Simulation summary

Th3Si2 (P4/mbm, tetragonal)
functional: HSE06
net magnetization: 0.00 μ_B/atom

marcasite iron ditelluride (Pnnm, orthorhombic)
functional: rVV10
net magnetization: 0.00 μ_B/atom

olivine LMP
functional: RPBE
remark: in its own antiferromagnetic order
net magnetization: 0.00 μ_B/atom

spinel cadmium chromium sulfide (Fd-3m, cubic)
functional: AM05
net magnetization: 0.86 μ_B/atom
measured: saturation moment per atom 0.8571 μB

barium chromate(V) (R-3m, rhombohedral)
functional: RPBE
net magnetization: 0.15 μ_B/atom

Ti3SiC2 (P63/mmc)
functional: PBEsol
net magnetization: 0.00 μ_B/atom

ferberite (iron(II) tungstate) (P2/c, monoclinic)
functional: rev-vdW-DF2
remark: in its own antiferromagnetic order
net magnetization: 0.00 μ_B/atom

Ba2YbTaO6 (Fm-3m)
functional: PBE
net magnetization: 0.10 μ_B/atom